Computed values

Within r2SCAN, B2AsP (space group #122) is found to have an atomic volume of 13 Å3/atom.
Measurements on ReCoB (Pnma) find a volume of 9.94 Å³/atom (diffraction). Within r2SCAN, ReCoB (space group #62) is found to have an atomic volume of 10 Å3/atom.
Within r2SCAN, ThRh5As2 (space group Immm) is found to have an atomic volume of 17 Å3/atom.
As4Se3 (space group #62) was studied in HSE06+D3, where its atomic volume equals 26 Å3/atom.